Ga₃NPSb (112̄0) surface (space group P3m1, trigonal), film thickness 7.5 Å by r2SCAN => surface energy 0.1 J/m²
Sn₂SiN₄ (space group Imma, orthorhombic) by HSE06 => density 6.726 g/cm³, mean distance to the nearest neighbour 1.973 Å, lattice constant a 6.033 Å, lattice constant b 6.136 Å, lattice constant c 8.578 Å, mean distance from Si to its 4 nearest neighbours 1.943 Å
Sn3Si13 (space group Pm), Ga substituting for Sn (site 2 of 3), 1 in 6 by r²SCAN-L => theoretical gap between filled and empty levels 0.000 eV
LaCu₂SnSb (lanthanum copper tin antimonide), (110)-oriented film, film thickness ca. 9 Å, Miller indices {100} referred to the underlying tetragonal lattice by HSE06 => work function 3.9 eV
Rb₂MnI₆ (rubidium manganese iodide) (space group Fm3̄m, cubic) by MS1 (remark: doubtful: the moment doesn't fit the electron count, so bands are partly filled on this k-mesh) => largest spin moment on one atom 3.494 μB
Ti-Sn compound Ti₃Sn (space group Pm3̄m, cubic) by optB88-vdW => density of states within about 0.4 eV of the Fermi level 1.537 states/eV per atom
Sc₆SnSe₅ (scandium tin selenide) (space group C2/m, monoclinic), scandium-site tantalum (Ta_Sc) (site 1 of 2), 1 out of 24 by r²SCAN+rVV10 (remark: doubtful: it includes the strain energy of another functional's geometry) => substitution energy 3.8 eV
Cd2Hg3S3Se2 (space group Imm2), (010) surface, 6.3 Å film by r2SCAN => theoretical band gap 1.1 eV
Zn₂Cd₂Mg₂Se₅S (space group C2, monoclinic) by HSE06 => theoretical band gap 2.4 eV
U3RuRh2Sn3 (space group P-6) by PET-OMat-S (machine-learned potential) => shear modulus (Hill average) 35.87 GPa, Young's modulus (Hill average) 98.14 GPa, highest zone-centre vibration of the computed cell 209.6 cm⁻¹, energy of mixing from URuSn and URhSn in the P31m structure -8.866 meV/atom, Poisson's ratio (Hill average) 0.368, longitudinal speed of sound in a polycrystal 3.769 km/s
Ca-Zn-Al compound CaZn₂Al₂ (space group Cmme, orthorhombic), aluminum-site germanium (Ge_Al) (5-fold site), 1 out of 12 by PBEsol => density of states within about 0.4 eV of the Fermi level 0.322 states/eV per atom
Sn2Ge3S2Se3 (space group Cm), neutral Ge-on-Se antisite (site 3 of 3), 30-atom cell, from the pure elements by HSE06 (remark: doubtful: it includes the strain energy of another functional's geometry) => formation energy 1.6 eV
ZnSrAsF (100) surface (space group P4/nmm, tetragonal), film thickness 8.1 Å by HSE06 => surface energy 0.7 J/m²
Zr-Pt-Ga compound Zr₄PtGa (space group I422, tetragonal), zirconium-site hafnium (Hf_Zr), 1 out of 16 by r2SCAN => lattice constant a 6.694 Å, lattice constant c 5.419 Å, mean distance from the doped site to its 15 nearest neighbours 3.253 Å, change in volume per atom -0.192 %
AsP (space group P3m1, trigonal), two-dimensional (2D) nanosheet, 4L by HSE06+D3(BJ) (remark: doubtful) => electron affinity 5.3 eV
Hf₃C₂N (space group P3̄m1, trigonal), neutral nitrogen vacancy defect (Vac_N), 54-site supercell, all Δμ = 0 relative to the elemental phases by rMS-RPBEl (remark: doubtful: it includes the strain energy of another functional's geometry) => formation energy 2.8 eV
Sr2CuO2Br (space group R-3m) by PET-OMat-S (machine-learned potential) => volume 23 Å³ per atom; vs lab value: volume = 22.21 Å³/atom (diffraction)
Ge₅Si (space group R32, rhombohedral), neutral silicon self-interstitial (Siᵢ), 48-atom cell, Ge-rich growth conditions by LDA (remark: doubtful: it includes the strain energy of another functional's geometry) => formation energy 2.8 eV
PdAgBr6 (space group C2/m) by r²SCAN+D3(BJ) => density of states within about 0.4 eV of the Fermi level 0.403 states/eV per atom
Ni₃Ti₃GeSi₂ (101̄0) surface (space group P6̄2m, hexagonal), film thickness 21.0 Å by HSEsol => density of states within about 0.2 eV of the Fermi level 0.344 states/eV per atom
YAsS (space group Pnma), (010) surface, 7.5 Å film by PBEsol => ionization energy 4.8 eV
CaAl₂Te₄ (calcium aluminum telluride), (100)-oriented film, around 12 Å in thickness, indices relative to the ordered structure's axes by HSE12 => electron affinity 3.6 eV
BaPdGe₃ (barium palladium germanide) (space group I4mm, tetragonal), (100) surface, film thickness 4.5 Å by HSE12s (remark: doubtful) => work function 3.7 eV
Ti-Ru compound Ti₅Ru₃, (110)-oriented film, ~9 Å thick, outermost Ru replaced by Mn by PBEsol => work function 4.4 eV
KNaEuNbO5 (space group P4/nmm), (100) surface, 11.3 Å film by GAM (remark: doubtful: it includes the strain energy of another functional's geometry) => surface energy 0.7 J/m²
rock-salt ScS (space group Fm-3m), Nb substituting for Sc, 1 in 16 by r2SCAN => lattice constant a 5.199 Å, mean distance from the doped site to its 6 nearest neighbours 2.600 Å, change in volume per atom -0.623 %
La-Rh-Sn compound LaRh₄Sn₆ (space group I4̄2m, tetragonal), (001) surface, film thickness 9.6 Å by PBEsol => work function 4.5 eV
Nb-Mn compound Nb₅Mn (space group P4/mmm, tetragonal), (110) surface, film thickness 9.0 Å by HSE06 => work function 4.5 eV
MgAl2Te4 (space group Ama2) by HSE06 => lattice constant a 8.713 Å, lattice constant b 8.759 Å, lattice constant c 12.02 Å, density 4.262 g/cm³, mean distance to the nearest neighbour 2.629 Å, mean distance from Al to its 4 nearest neighbours 2.653 Å
Sc-Zr-Zn compound ScZr₃Zn₈ (space group P3m1, trigonal), zirconium-site magnesium (Mg_Zr) (next to 12 Zn and 4 Zr), 1 out of 9 by HSE06 => density of states within about 0.4 eV of the Fermi level 0.643 states/eV per atom
Sc-Zr-Rh-Zn compound ScZr₂Rh₄Zn (space group R3̄m, rhombohedral), (112̄0) surface, film thickness 11.2 Å by HSE06 => density of states within about 0.2 eV of the Fermi level 0.480 states/eV per atom
Zr-Ni-Ir compound Zr₂NiIr₃ (space group R3̄m, rhombohedral) by mBEEF => volume 16 Å³ per atom